Computed values

crystal  symmetry  system  experiment  functional  remark  result
tetragonal La2NiS4  I4/mmm, #139  under uniaxial strain of -2% in the [001] direction  -  PBE  -  a-axis lattice constant 4.720 Å; c lattice constant 14.43 Å; density 4.800 g/cm3; ⟨dNN⟩ 2.623 Å; minimum first-shell distance around Ni 2.360 Å; maximum first-shell bond length around nickel 2.360 Å
orthorhombic Mo3NbSe8  Pmm2, #25  under uniaxial strain of +1.5% in the [001] direction  -  GFN1-xTB (tight binding)  doubtful: it relaxed to a cell whose proportions differ from the given one's by over 8%  average DOS within approximately ±0.4 eV of the Fermi level 0.321 states/eV per atom; energy relative to the unstrained structure 1.574 meV atom⁻¹; axial stress under uniaxial loading (tensile positive) 1.696 GPa
rock-salt PbTe  -  under uniaxial strain of +1.5% in the [001] direction  unstrained PbTe (Fm-3m): volume = 33.73 Å³/atom (diffraction)  PW91  -  volume per atom 35.5 A^3/atom
trigonal O2Ti  P3221, #154  +1.5% (0001) biaxial strain  unstrained O2Ti (P42/mnm): volume = 10.39 Å³/atom (300 K, diffraction)  PET-OMat-S+D3(BJ) (machine-learned potential)  -  volume per atom 17.9 A^3/atom
orthorhombic OsSnTe  Pmn21, #31  -  -  GW (G0W0 from PBE)  -  computed E_gap 0.84 eV
cubic In3N4Sc  Pm-3m, #221  [111] axis strained by +2.4%, remaining dimensions unchanged  -  PET-MAD-S 1.6 (machine-learned potential)  -  lowest zone-center optical phonon frequency (negative if imaginary) 124.5 cm^-1
tetragonal CoNi4Si10  I4/mmm, #139  under uniaxial strain of -2% in the [100] direction  -  LDA  -  computed E_gap 0.00 eV
orthorhombic La2O7Ti2  Cmc21, #36  under uniaxial strain of -1.2% in the [010] direction  unstrained La2O7Ti2 (monoclinic perovskite, P21): band gap = 3.8 eV  PBE+rVV10L  -  computed E_gap 2.85 eV